DFT results

formula & space group & case & theory & remark & result & experimental value \\
\hline
Hf$_{3}$ZrC$_{2}$N$_{2}$ & C2/m, No. 12 & -1.2% (001) biaxial strain & PET-OMat-S (machine-learned potential) & - & volume per atom 12.0 Å³/atom & - \\
AuAgCu$_{2}$In$_{2}$ & P$\bar{6}$m2, No. 187 & - & PET-OMat-S (machine-learned potential) & without LO-TO splitting & highest phonon wavenumber at q = 0 (without LO–TO splitting) 172 cm-1 & - \\
cubic Laves phase TaCo$_{2}$ & - & - & DFT (PBEsol) & doubtful: it includes the strain energy of another functional's geometry & formation energy -0.24 eV/atom & - \\
AlBN2 & P3m1 & +1.5% biaxial strain in the (0001) plane & DFT (PBEsol) & - & low-frequency dielectric constant 11.0 & - \\
Hf$_{2}$SnSiO$_{8}$ & P$\bar{1}$, No. 2 & -0.5% (010) biaxial strain & PET-OMat-S+D3(BJ) (machine-learned potential) & - & strain energy 0.635 meV per atom; half-trace of the in-plane stress tensor (compression negative) -1.851 GPa & - \\
As1 Li1 O4 V1 & Cmcm & - & PBE+U & - & formation energy -2.10 eV/atom & - \\
Sc$_{5}$In$_{2}$N$_{7}$ & I4/mmm, No. 139 & at 9 gigapascals & DFT (PBEsol) & - & volumetric strain -4.003 % & - \\
GeSi$_{2}$O$_{6}$ & C2, No. 5 & +3% (001) biaxial strain & DFT (PBEsol) & doubtful & hole eff. mass (directional harmonic avg.) 3.178 m0 & - \\
CdHg3Zn2Se6 & P3m1 & - & SevenNet-l3i5 (machine-learned potential) & - & volume per atom 28.3 Å³/atom & - \\
PtNi2GeSi2 & Pmm2 & at 8 GPa & DFT-LDA & - & D(E) averaged from about 0.4 eV below to about 0.4 eV above E$_{F}$ 0.259 states/eV per atom & - \\
rock-salt TiN & Fm-3m & at 12 GPa & r2SCAN+rVV10 & without LO-TO splitting & highest phonon wavenumber at q = 0 (without LO–TO splitting) 572 cm-1 & - \\
Ca$_{3}$SnCl$_{8}$ & P3m1, No. 156 & - & vdW-DF-cx & - & hole eff. mass (directional harmonic avg.) 4.193 m0 & - \\
GeSSe & - & sheet, +1% biaxial strain in its plane & HSE06 hybrid DFT & doubtful & electron affinity 5.81 eV & - \\
CaPbTi$_{2}$O$_{6}$ & P4mm, No. 99 & uniaxially strained by +0.75% along [110] & DFT (PBE) & - & calculated band gap 1.80 eV & - \\
CsSnIBr$_{2}$ & P4/mmm, No. 123 & - & B3LYP & - & calculated band gap 1.51 eV & CsSnIBr2 (alloy, Pm-3m): band gap 1.65 eV (optical absorption onset) \\
WVS2Se2 & P-6m2 & -2% uniaxial strain along [1-100] & PBE+D3(BJ) & - & D(E) averaged from about 0.2 eV below to about 0.2 eV above E$_{F}$ 0.426 states/eV per atom; spin polarization near the Fermi level -38.87 %; maximum spin magnetic moment on a single atom 0.659 μB; strain energy 4.436 meV per atom; uniaxial stress (tension positive) -3.934 GPa & - \\
RuCoNiAl$_{6}$ & P3m1, No. 156 & - & SevenNet-l3i5 (machine-learned potential) & - & K$_{0}$ 102 GPa & - \\
InGaSe$_{2}$ & R3m, No. 160 & - & PET-MAD-S 1.6+D3(BJ) (machine-learned potential) & - & formation energy -0.65 eV/atom & - \\
YGa$_{2}$ & P6/mmm, No. 191 & uniaxially strained by -1.5% along [0001] & DFT-LDA & - & D(E) averaged from about 0.2 eV below to about 0.2 eV above E$_{F}$ 0.483 states/eV per atom; mean Fermi speed 5.743 10⁵ m/s; strain energy 0.991 meV per atom; uniaxial stress (tension positive) -0.637 GPa & - \\
GaB3P4 & P-43m & - & DFT (PBEsol) & - & ρ$_{calc}$ 3.476 g/cc; average nearest-neighbour interatomic distance 2.042 angstrom; lattice parameter a 4.762 angstrom; average nearest-neighbor distance at the 4-coordinate B site 2.017 angstrom & - \\
Na$_{3}$BaLuSe$_{4}$ & P$\bar{4}$3m, No. 215 & uniaxially strained by +0.5% along [001] & DFT (PBEsol) & - & ρ$_{calc}$ 3.945 g/cc; average nearest-neighbour interatomic distance 2.816 angstrom; distance from selenium to the closest atom in its first coordination shell 2.688 angstrom; longest Se bond length in the first coordination shell 3.067 angstrom; average transverse strain -0.184 % & - \\
ZrNb4N5 & Immm & - & PBE+SOC & doubtful: it includes the strain energy of another functional's geometry & formation energy -1.34 eV/atom & - \\
NaAu$_{3}$S$_{2}$ & C2/m, No. 12 & at 1.5 gigapascals & DFT (PBE) & - & volume per atom 23.0 Å³/atom & - \\
GaAlAsSb & P3m1, No. 156 & ε = +1.6% along [0001], all other strain components zero & DFT-LDA & - & lowest q = 0 optical phonon frequency ν$_{opt}$ (minus sign if imaginary) 53.99 cm-1 & - \\